Calculated properties

Within r2SCAN+rVV10, Ba4BiSbAt2 in P2/m is found to have a mean atoms-in-molecules (AIM) charge on Ba of 1.33 e, a mean atoms-in-molecules (AIM) charge on Bi of -1.81 e, a mean atoms-in-molecules (AIM) charge on Sb of -1.86 e and a mean atoms-in-molecules (AIM) charge on At of -0.82 e.

hexagonal Al₅Mn in #182 was studied in r2SCAN, where its worst-axis resistivity scaling figure of merit ρ0 × λ equals 23.6 ×10⁻¹⁶ Ω m².

Within r2SCAN, tetragonal Al₃LaSc₂ in #123 is found to have an unsigned quadrupole coupling constant (QCC) of Sc of 2.19 MHz and a highest Sc NQR frequency of 0.469 MHz.

Within r2SCAN, orthorhombic Ir₂La₂Mn in #71 is found to have a cell volume per atom of 22.2 Å^3/atom.

Within r2SCAN, cubic Cr₄GaMnS₈ in #216 is found to have a volume magnetization μ0M of 0.35 T and a P(EF) of 78 %.

Within r2SCAN, LaMn2C2 in Fddd is found to have a La 5d PDOS per atom integrated over occupied states of 2.2, a La 4f PDOS per atom integrated over occupied states of 0.2, a DOS-weighted average of E − EF over occupied La 4f states of -2.38 eV, a Mn 3d PDOS per atom integrated over occupied states of 5.6, a DOS-weighted average of E − EF over occupied Mn 3d states of -2.87 eV and a C 2p PDOS per atom integrated over occupied states of 3.4.

tetragonal CoLa₆NiSn₂ in #139 was studied in r2SCAN, where its mean ε2 over 800–2500 nm (interband only, no Drude term) equals 34.

rhombohedral InPd₄Sc₃ in #166 was studied in r2SCAN, where its shortest Sc–Pd distance equals 2.73 angstrom and its shortest Pd–In distance equals 2.88 angstrom.

Experiment gives C3H6IN3S2 (C2/c) a volume of 13.44 Å³/atom (150 K, diffraction). monoclinic C₃H₆IN₃S₂ in #15 was studied in r2SCAN+rVV10, where its cell volume per atom equals 13.2 Å^3/atom.

monoclinic AsCs₃O₃S in #11 was studied in r2SCAN+rVV10, where its O 2p PDOS per atom integrated over occupied states equals 5.1, its VBM-referenced center of mass of the occupied O 2p partial DOS equals -1.75 eV, its S 3p PDOS per atom integrated over occupied states equals 5.0 and its VBM-referenced center of mass of the occupied S 3p partial DOS equals -0.82 eV.

Within r2SCAN, trigonal Ag₂Mg₃P₄Zn₂ in #164 is found to have a real relative permittivity (n² − k²) at 633 nm of 18 and an imaginary part of the dielectric function at 633 nm of 6.2.

monoclinic Al₂Pd₈Sb in #12 was studied in r2SCAN, where its unscreened free-electron (Drude) plasma energy equals 5.10 eV, its smallest eigenvalue of the unscreened plasma frequency tensor equals 4.56 eV, its localized surface plasmon resonance quality factor −ε1/ε2 at 633 nm equals 0.39, its solar absorptance αs (opaque) equals 36 %, its visible light transmission (VLT) through a 10 nm film equals 30 % and its hyperbolic bandwidth equals 0.00 eV.

Within r2SCAN, orthorhombic AgAu₃Pd₂ in #70 is found to have a K0 of 156 GPa.

triclinic C₁₄H₁₄N₂NiO₅S₂ in #2 was studied in r2SCAN+rVV10, where its mean Bader basin volume V_Bader of N equals 13.1 Å^3, its mean Bader basin volume V_Bader of H equals 5.3 Å^3, its mean Bader basin volume V_Bader of Ni equals 9.5 Å^3, its mean Bader basin volume V_Bader of C equals 9.4 Å^3, its mean Bader basin volume V_Bader of O equals 16.0 Å^3 and its mean Bader basin volume V_Bader of S equals 25.4 Å^3.

Within r2SCAN, monoclinic BiInK₂O₄ in #10 is found to have a mean Bader basin volume V_Bader of K of 18.2 Å^3, a mean Bader basin volume V_Bader of Bi of 18.3 Å^3, a mean Bader basin volume V_Bader of In of 12.8 Å^3 and a mean Bader basin volume V_Bader of O of 15.1 Å^3.

monoclinic C₁₀H₇BF₂ in #14 was studied in r2SCAN+rVV10, where its C 2p PDOS per atom integrated over occupied states equals 2.9, its VBM-referenced center of mass of the occupied C 2p partial DOS equals -4.78 eV, its H 1s PDOS per atom integrated over occupied states equals 0.7, its VBM-referenced center of mass of the occupied H 1s partial DOS equals -5.96 eV, its B 2p PDOS per atom integrated over occupied states equals 1.1 and its VBM-referenced center of mass of the occupied B 2p partial DOS equals -6.83 eV.

tetragonal In₆MgZr in #123 was studied in r2SCAN, where its cell volume per atom equals 23.0 Å^3/atom.

Within r2SCAN shifted to the HSE06 gap with spin–orbit coupling, orthorhombic Ba₂PbTe₃ in #71 is found to have a RI at 589 nm (along a) of 3.65, a refractive index along the b axis at 589 nm of 4.54 and an index of refraction along c at a wavelength of 589 nm of 3.43.

triclinic C₁₃H₂₄ClNO in #2 was studied in r2SCAN+rVV10, where its N 2p PDOS per atom integrated over occupied states equals 2.9, its VBM-referenced center of mass of the occupied N 2p partial DOS equals -6.31 eV, its Cl 3p PDOS per atom integrated over occupied states equals 5.7 and its VBM-referenced center of mass of the occupied Cl 3p partial DOS equals -0.13 eV.

Within r2SCAN+U, MgNi2O4 in Cm is found to have an elastic constant C11 of 294 GPa, an elastic constant C12 of 139 GPa, an elastic constant C13 of 111 GPa, an elastic constant C22 of 278 GPa, an elastic constant C23 of 116 GPa and an elastic constant C33 of 312 GPa.

Within r2SCAN+U+rVV10, trigonal Br₆NiTc in #162 is found to have a m*_DOS (electrons) of 6.6 mₑ, a Nc at room temperature of 4.3e+20 cm⁻³, an energy difference from the first conduction band to the next with the same spin of 0.05 eV, a hole effective mass of 3.3 mₑ, a hole density-of-states effective mass of 4.5 mₑ and a hole effective density of states (Nv) at room temperature of 2.4e+20 cm⁻³.

Within r2SCAN, tetragonal Cu₃Pd₁₂Rh in #123 is found to have a volume magnetization μ0M of 0.21 T and a P(EF) of -26 %.

triclinic C₁₂H₁₄MgN₄O₁₀ in #2 was studied in r2SCAN+rVV10, where its energy separation between the two highest valence bands equals 0.01 eV.

Within r2SCAN, monoclinic F₇PbYb in #4 is found to have an Yb 4f PDOS per atom integrated over occupied states of 13, a VBM-referenced center of mass of the occupied Yb 4f partial DOS of -1.07 eV, a F 2p PDOS per atom integrated over occupied states of 5.5 and a VBM-referenced center of mass of the occupied F 2p partial DOS of -2.77 eV.

monoclinic CeLiNaS₃ in #11 was studied in r2SCAN, where its mean atoms-in-molecules (AIM) charge on Na equals 0.86 e, its mean atoms-in-molecules (AIM) charge on Li equals 0.91 e, its mean atoms-in-molecules (AIM) charge on Ce equals 1.95 e and its mean atoms-in-molecules (AIM) charge on S equals -1.24 e.

monoclinic CoRhSb₂Zr₂ in #6 was studied in HSE06, where its calculated minimum direct band gap equals 1.35 eV, its calculated Eg (with SOC) equals 1.20 eV and its calculated lowest direct bandgap including spin-orbit interaction equals 1.31 eV.

Within r2SCAN, orthorhombic AgAu₃La₂ in #44 is found to have an Au 5d PDOS per atom integrated over occupied states of 9.6 and a DOS-weighted average of E − EF over occupied Au 5d states of -4.89 eV.

Within r2SCAN, Y3Zn2Al4 in C2/m is found to have a cell volume per atom of 20.7 Å^3/atom.

tetragonal AlCu₃Se₄ in #121 was studied in r2SCAN, where its wavelength at the reflectance minimum equals 600 nm and its R_min at the reflectivity dip equals 3 %.

triclinic Cl₆OS₆Ta₂U in #2 was studied in r2SCAN+rVV10, where its EFG tensor eigenvalue Vzz for O equals -1.92 ×10²¹ V/m², its O quadrupolar asymmetry parameter ηQ equals 0.71, its unsigned quadrupole coupling constant (QCC) of O equals 1.19 MHz and its highest O NQR frequency equals 0.329 MHz.

trigonal Ac₃Al₄Si₆ in #164 was studied in r2SCAN, where its worst-axis resistivity scaling figure of merit ρ0 × λ equals 229 ×10⁻¹⁶ Ω m².

Within r2SCAN, SrNi2Bi2 in I4/mmm is found to have a shortest Ni–Bi distance of 2.58 angstrom and a shortest Sr–Bi distance of 3.61 angstrom.